{"formula": "CsNa2AgO2", "sg": "I4/mmm", "xc": "PBEsol", "lattice constant a [Å]": 4.748, "lattice constant c [Å]": 10.00, "density [g/cm³]": 4.694, "mean distance to the nearest neighbour [Å]": 2.310}
{"formula": "chalcopyrite ZnSnP2", "sg": "I-42d", "case": "+2% biaxial strain in the (001) plane", "measured": "unstrained ZnSnP2 (I-42d): a = 5.651 Å; unstrained ZnSnP2 (chalcopyrite, I-42d): density 4.527 g/cm³ (X-ray)", "xc": "HSE06", "lattice constant a [Å]": 5.779, "lattice constant c [Å]": 11.12, "density [g/cm³]": 4.400, "mean distance to the nearest neighbour [Å]": 2.446, "shortest distance from Sn to its first shell of neighbours [Å]": 2.525, "longest distance from Sn to its first shell of neighbours [Å]": 2.525}
{"formula": "Ag5Se2Cl", "sg": "C2/m", "xc": "HSE06", "lattice constant a [Å]": 7.032, "lattice constant b [Å]": 7.157, "lattice constant c [Å]": 8.033, "density [g/cm³]": 6.701, "mean distance to the nearest neighbour [Å]": 2.619, "β of the conventional cell [°]": 116.1}
{"formula": "C7BrF4N", "sg": "Pna21", "case": "at 1 GPa", "measured": "C7BrF4N (Pna21): a = 14.674, b = 8.28, c = 6.137 Å (180 K, X-ray diffraction, on the paper's own axes)", "xc": "HSE06+D3", "lattice constant a [Å]": 14.26, "lattice constant b [Å]": 8.138, "lattice constant c [Å]": 6.037, "density [g/cm³]": 2.409, "mean distance to the nearest neighbour [Å]": 1.351, "shortest distance from Br to its first shell of neighbours [Å]": 1.852}
{"formula": "InAl3As2P2", "sg": "P3m1", "case": "-1% uniaxial strain along [11-20]", "xc": "HSE06", "lattice constant a [Å]": 4.008, "lattice constant c [Å]": 13.20, "density [g/cm³]": 3.712, "mean distance to the nearest neighbour [Å]": 2.416, "shortest distance from P to its first shell of neighbours [Å]": 2.366, "longest distance from P to its first shell of neighbours [Å]": 2.500}
{"formula": "CTe2", "sg": "Pa-3", "xc": "HSE06+D3", "remark": "doubtful: two programs disagree under rev-vdW-DF2", "lattice constant a [Å]": 7.811}
{"formula": "MnB2GeO6", "sg": "R-3", "case": "no spin", "xc": "r²SCAN", "lattice constant a [Å]": 4.542, "lattice constant c [Å]": 14.12, "density [g/cm³]": 4.843, "mean distance to the nearest neighbour [Å]": 1.496}
{"formula": "In2Ga2ZnCuO8", "sg": "Pm", "xc": "r²SCAN", "lattice constant a [Å]": 5.818, "lattice constant b [Å]": 3.363, "lattice constant c [Å]": 8.569, "density [g/cm³]": 6.359, "mean distance to the nearest neighbour [Å]": 1.973, "β of the conventional cell [°]": 102.9}
{"formula": "1T-TiSe2", "case": "-0.75% uniaxial strain along [1-100]", "measured": "unstrained TiSe2 (hexagonal, P-3m1): a = 3.53 Å, density 5.26 g/cm³", "xc": "r²SCAN+D3(BJ)", "lattice constant a [Å]": 3.519, "lattice constant c [Å]": 6.040, "density [g/cm³]": 5.252, "mean distance to the nearest neighbour [Å]": 2.540, "shortest distance from Se to its first shell of neighbours [Å]": 2.540, "longest distance from Se to its first shell of neighbours [Å]": 2.546}
{"formula": "FeIr4In3", "sg": "P4/mmm", "case": "-1.2% biaxial strain in the (001) plane", "xc": "PBEsol", "lattice constant a [Å]": 4.168, "lattice constant c [Å]": 7.194, "density [g/cm³]": 15.54, "mean distance to the nearest neighbour [Å]": 2.724, "shortest distance from Ir to its first shell of neighbours [Å]": 2.695, "longest distance from Ir to its first shell of neighbours [Å]": 2.947}
{"formula": "GaSbSe", "sg": "Cm", "case": "at 4 GPa", "xc": "r²SCAN+rVV10", "lattice constant a [Å]": 14.73, "lattice constant b [Å]": 3.823, "lattice constant c [Å]": 6.078, "density [g/cm³]": 5.726, "mean distance to the nearest neighbour [Å]": 2.475, "shortest distance from Se to its first shell of neighbours [Å]": 2.406}
{"formula": "BaTiO3", "sg": "P21/m", "measured": "BaTiO3 (phase not stated): density 6.02 g/cm³ (with 0.45 wt% Fe2O3)", "xc": "HSE06", "lattice constant a [Å]": 5.682, "lattice constant b [Å]": 5.341, "lattice constant c [Å]": 6.704, "density [g/cm³]": 4.024, "mean distance to the nearest neighbour [Å]": 1.983, "β of the conventional cell [°]": 108.9}